EuMn2Bi2 [P-3m1] was studied in HSE12s (remark: not the ground state), where its electronic density of states near the Fermi level (within about 0.2 eV) equals 0.019 states/eV per atom, its Hill-averaged shear modulus GH equals 23.50 GPa, its E_Hill equals 58.54 GPa, its elastic stiffness c11 equals 73.47 GPa, its elastic stiffness c12 equals 25.79 GPa and its elastic stiffness c13 equals 21.29 GPa.
Ca2PI [R3m] was studied in PBEsol, where its volume per atom equals 29 Å^3/atom. Measurements on Ca2PI (R-3m) find a volume of 29.75 Å³/atom (diffraction).
Ca2NH [P-3m1] was studied in r2SCAN, where its ρ equals 2.437 g cm⁻³, its mean nearest-neighbor separation equals 2.463 angstrom, its a-axis lattice constant equals 3.490 angstrom, its lattice parameter c equals 6.146 angstrom and its average nearest-neighbor distance at the 6-coordinate Ca site equals 2.543 angstrom.
Within r2SCAN, Ta2HfSi6 [C222] is found to have a ρ of 8.796 g cm⁻³, a mean nearest-neighbor separation of 2.587 angstrom, an a-axis lattice constant of 4.840 angstrom, a lattice parameter b of 8.329 angstrom, a lattice parameter c of 6.640 angstrom and an average nearest-neighbor distance at the 10-coordinate Hf site of 2.733 angstrom.
Within r2SCAN, CsAg2RhF6 [R-3] (+1.6% uniaxial strain along [11-20]) is found to have a lattice parameter c of 14.89 angstrom, a ρ of 5.313 g cm⁻³, a mean nearest-neighbor separation of 2.154 angstrom, a shortest center-to-vertex distance in the Ag coordination polyhedron of 2.331 angstrom, a longest Ag bond length in the first coordination shell of 2.631 angstrom and a mean strain normal to the load axis of -0.738 %.
HfTi2C2N [P3m1] was studied in RPA@r2SCAN, where its ΔEf equals -1.2 eV per atom.
InGeCrF6 [P3] (-1.5% axial strain in the [11-20] direction) was studied in TPSSh, where its calculated energy gap equals 3.0 eV.
YScPdCu [Amm2] was studied in LDA, where its electronic density of states near the Fermi level (within about 0.2 eV) equals 0.721 states/eV per atom and its average Fermi velocity equals 3.626 10⁵ m/s.
Within LDA, Sn7C [P-43m] is found to have a volume per atom of 28 Å^3/atom.
Ba2ZrPbO6 [Fm-3m] (+0.5% axial strain in the [111] direction) was studied in PBEsol (remark: without LO-TO splitting), where its ω_max(Γ) equals 744 1/cm.
TiPtTe4 [P-3m1] was studied in r2SCAN+rVV10, where its volume per atom equals 27 Å^3/atom.
Within HSE06, Y2SbO2 [I4/mmm] is found to have a volume per atom of 20 Å^3/atom.
TiNi3Cu2 [P4/mmm] was studied in PBEsol (remark: without LO-TO splitting), where its ω_max(Γ) equals 300 1/cm.
Mo2Co3Cu [R-3m] was studied in SevenNet-l3i5 (machine-learned potential), where its ΔEf equals 0.1 eV per atom.
W2NbIr [P42/mmc] (on the lattice of Ta2NbIr) was studied in HSE06, where its calculated energy gap equals 0.0 eV.
Y2NiZnSi2 [Pmm2] was studied in BLYP, where its electronic density of states near the Fermi level (within about 0.2 eV) equals 0.583 states/eV per atom.
Within DSH, K2TlCl3 [Immm] is found to have a calculated energy gap of 6.6 eV.
Within PBEsol, Ga2Al3P3As2 [R3m] (remark: without LO-TO splitting) is found to have an ω_max(Γ) of 445 1/cm.
Within PBEsol, gamma-MgH2 (Pca2_1 starting structure) is found to have a Hill-averaged shear modulus GH of 32.60 GPa, an E_Hill of 80.03 GPa, a relative energy (rutile phase = 0) of -2.13 meV atom⁻¹, a ν_VRH of 0.228 and an isotropic aggregate VP of 7.887 km/s.
Within PBEsol, Y3RuNi2 [P4/mmm] is found to have an elastic stiffness c33 of 161.2 GPa, an elastic stiffness c44 of 38.11 GPa, a ν_VRH of 0.315, an isotropic aggregate VP of 4.711 km/s, a vt (polycrystal) of 2.450 km/s and a Debye temperature from elastic constants of 307.7 K.
Within HSE06, ordered AlAs0.25Sb0.75 [R3m] is found to have a vt (polycrystal) of 2.905 km/s and a Debye temperature from elastic constants of 317.6 K.
Within r2SCAN, BaFe2Sb2 [I4/mmm] (remark: not the ground state; doubtful: it relaxed to a cell whose proportions differ from the given one's by over 8%) is found to have a total magnetic moment per atom of 1.2 μB per atom.
BaCF [C2/m] ((001)-plane biaxial strain: -1.2%) was studied in WC, where its calculated minimum direct band gap equals 3.426 eV.
CdCl2 [P4_2/mnm] was studied in B3PW91, where its calculated minimum direct band gap equals 4.193 eV. In the lab, CdCl2 (R-3m) shows a band gap of 6.4 eV (single crystal, near-normal-incidence reflectance).